| Crystal | Symmetry | System | measured | Theory | Remark | Result |
|---|---|---|---|---|---|---|
| PdNiF6 | #148 | sheared by +2.25% between the [0001] and [11-20] axes | - | LDA+U | - | largest local magnetic moment (spin contribution) 1.818 μB |
| Ta3Pd2 | #139 | - | - | HSE06 | - | near-Fermi-level density of states (DOS, window half-width ≈ 0.2 eV) 0.510 states/eV per atom |
| NbMoSe3Te | #156 | - | - | r2SCAN+D3(BJ) | - | cell length a 3.441 Å; c-axis lattice parameter 13.11 Å; density 6.839 g/cm^3; ⟨dNN⟩ 2.595 Å; shortest Mo–X distance (X in the first shell) 2.540 Å; longest Mo–X distance (X = first-shell neighbor) 2.713 Å |
| Al2B3P4Sb | #160 | - | - | r²SCAN | - | formation energy per atom -0.2 eV/atom |
| Ba2Zn3Sn | Pmm2 | - | - | N12 | - | formation energy per atom -0.2 eV/atom |
| GaAlTeS | #156 | (0001) biaxial strain, ε∥ = -2.4%, ε⊥ = 0 | - | r2SCAN+rVV10 | - | computed energy band gap 0.7 eV |
| Dy2CuAu | Fm-3m | - | - | HSE06 | - | bulk modulus 79 GPa |
| Lu2Hf2O7 pyrochlore | - | - | - | PBEsol | - | formation energy per atom -3.5 eV/atom |
| Mg2InN | #166 | - | - | LDA | - | near-Fermi-level density of states (DOS, window half-width ≈ 0.2 eV) 0.251 states/eV per atom; mean magnitude of the group velocity on the Fermi surface 5.978 10⁵ m/s |
| Cd3ZnS3Te | #6 | - | - | SevenNet-0 (machine-learned potential) | - | cell volume per atom 27 A^3/atom |
| wurtzite GaP | P63mc | +3.6% biaxial strain in the (10-10) plane | unstrained GaP (F-43m): volume 20.24 Å³/atom (diffraction) | PET-OMAD-S (machine-learned potential) | - | cell volume per atom 21 A^3/atom |
| ZnCdSSe | #8 | - | - | PET-OMat-S (machine-learned potential) | - | highest Gamma-point phonon wavenumber of the calculated cell 280.0 cm⁻¹; alloy formation enthalpy from the Cm parent compounds Cd2SSe and Zn2SSe 10.11 meV atom⁻¹ |
| ZrPd | #129 | - | - | r2SCAN+SOC | - | near-Fermi-level density of states (DOS, window half-width ≈ 0.2 eV) 0.768 states/eV per atom |
| Zr4C2SbTe | P-6m2 | - | - | PET-OMat-S (machine-learned potential) | - | formation energy per atom -0.9 eV/atom |
| CdTiBr6 | #148 | - | - | HSE06 | - | electron effective mass 0.93 m₀ |
| SrPdH6 | #166 | -2.25% strain along the [0001] axis, no transverse cell relaxation | - | PBEsol | - | strain energy 1.016 meV atom⁻¹; σ (uniaxial, tension positive) -1.492 GPa |
| Te2Se | #186 | pressure: 6 GPa | - | LDA | without LO-TO splitting | highest optical phonon frequency at Γ 217 cm⁻¹ |
| Bi4O7 | P-1 | - | - | r²SCAN | - | static dielectric constant ε0 35 |
| Zr3Sn | #194 | - | - | r²SCAN | - | lowest ω_opt(Γ) (< 0 if imaginary) 50.38 cm⁻¹ |
| Ti3Cu2Zn | #123 | in the Sc3Cu2Zn lattice | - | r2SCAN+SOC | - | near-Fermi-level density of states (DOS, window half-width ≈ 0.2 eV) 0.726 states/eV per atom; largest local magnetic moment (spin contribution) 0.763 μB; largest absolute orbital contribution to an atom's magnetic moment 0.009 μB |
| AuCuGa2Te4 | #121 | - | - | PBEsol | - | formation energy per atom -0.2 eV/atom |
| Mg2HgZnTe4 | #121 | - | - | r²SCAN | - | mean electronic dielectric constant ε∞ 7.082; static refractive index n(0) averaged over directions 2.661 |
| ScPtCuZn | F-43m | - | - | PBEsol | - | bulk modulus 140 GPa |
| La2GaSi2Ge | #187 | in the La2GaAl2Ge lattice | - | vdW-DF2 | - | near-Fermi-level density of states (DOS, window half-width ≈ 0.2 eV) 0.649 states/eV per atom |
| TaCr2SiC4 | #156 | pressure: 4.5 GPa | - | HSE06 | without LO-TO splitting | highest optical phonon frequency at Γ 745 cm⁻¹ |
| Ca3SiO | #74 | biaxial ε∥ = +1%, (001) plane | unstrained Ca3SiO (Imma): band gap 0.87 eV (powder, diffuse reflectance) | HSE06 | - | computed energy band gap 0.6 eV |
| ordered Cs0.5Na0.5I | #129 | - | - | PBEsol | - | cell volume per atom 46 A^3/atom |
| MgCu2SiS2Se2 | #5 | - | - | PBEsol | - | electron effective mass 0.17 m₀ |
| TaNbCo2Ge2 | #115 | - | - | HSE06 | - | computed energy band gap 1.7 eV |
| PbGe3Se2Te2 | #8 | - | - | AM05 | doubtful: it includes the strain energy of another functional's geometry | formation energy per atom -0.2 eV/atom |
| TiGaSi | Cmcm | +2.4% biaxial strain in the (001) plane | - | r2SCAN-L | - | near-Fermi-level density of states (DOS, window half-width ≈ 0.2 eV) 0.515 states/eV per atom; strain energy 8.249 meV atom⁻¹; ⟨σ∥⟩ (tension positive) 4.470 GPa |
| TiCo2Al2 | #139 | pressure: 6 GPa | - | LDA | - | cell volume per atom 12 A^3/atom |